Computed values

Within TM, NaRhTe2 (R-3m) is found to have a volume of 25 Å³ per atom.
Within DFT (PBEsol), CuAl3Sb2Te2 (P-4m2) is found to have a volume of 28 Å³ per atom.
Within HSE06 hybrid DFT, Hf2Ru (P-3m1) is found to have a volume of 18 Å³ per atom.
LaRhIn5 (P4/mmm) was studied in DFT-LDA, where its volume equals 23 Å³ per atom.
Within HSE06 hybrid DFT, Zr6AuAg (Pm-3) is found to have a volume of 21 Å³ per atom.
Cu2AlSi2 (P-3m1) was studied in r²SCAN+rVV10, where its volume equals 14 Å³ per atom.
SnSi3 (R3m) was studied in PET-OMAD-S (machine-learned potential), where its volume equals 23 Å³ per atom.
Lu2AgSn (Fm-3m) was studied in AM05, where its volume equals 23 Å³ per atom.
YHfGe (P4/nmm) was studied in r2SCAN meta-GGA, where its volume equals 23 Å³ per atom.
Within HSE06 hybrid DFT, BeHg2ZnTe4 (R3m) (biaxially strained by +2.4% in the (10-10) plane) is found to have a volume of 31 Å³ per atom.
Measurements on unstrained SiP (Cmc21) find a volume of 20.64 Å³/atom (293 K, diffraction). SiP (R-3m) (biaxially strained by +1% in the (0001) plane) was studied in rev-vdW-DF2, where its volume equals 21 Å³ per atom.
Within DFT (PBEsol), Y2In2BN5 (R-3m) is found to have a volume of 12 Å³ per atom.
Within r²SCAN+SOC, Ag4Au2TaNbSe7S (Pm) is found to have a volume of 29 Å³ per atom.
When unstrained HgSe (F-43m) is measured, the volume is 27.98 Å³/atom (diffraction). Within r2SCAN meta-GGA, zincblende HgSe (biaxially strained by -2% in the (110) plane) is found to have a volume of 29 Å³ per atom.
MgIn2Se4 (I-42m) was studied in PET-MAD-S 1.6 (machine-learned potential), where its volume equals 29 Å³ per atom.
Within DFT (PBEsol), Ti2WPd3Ge3 (Amm2) is found to have a volume of 15 Å³ per atom.
V2MoSi (P4_2/mmc) was studied in DFT (PBEsol), where its volume equals 13 Å³ per atom.
Within DFT (PBEsol), Mg2Cd3SeTe4 (R3m) (biaxially strained by +2.4% in the (10-10) plane) is found to have a volume of 33 Å³ per atom.
Within DFT (PBEsol), PbCd2S3 (Imm2) (uniaxial strain ε = +1.5% along [001]) is found to have a volume of 28 Å³ per atom.
When Au2O3 (Fdd2) is measured, the volume is 12.95 Å³/atom (diffraction). Within DFT (PBEsol), Au2O3 (Fdd2) (remark: doubtful: two programs disagree under PBEsol) is found to have a volume of 13 Å³ per atom.
Within HSEsol, CoMn (Pm-3m) (remark: doubtful) is found to have a volume of 13 Å³ per atom.
SnGe6Si (P3m1) was studied in PET-OMat-S (machine-learned potential), where its volume equals 25 Å³ per atom.
K2PdO2 (Cmc2_1) was studied in r2SCAN meta-GGA, where its volume equals 17 Å³ per atom.
Within r2SCAN meta-GGA, In2Ga3As4Sb (R3m) is found to have a volume of 26 Å³ per atom.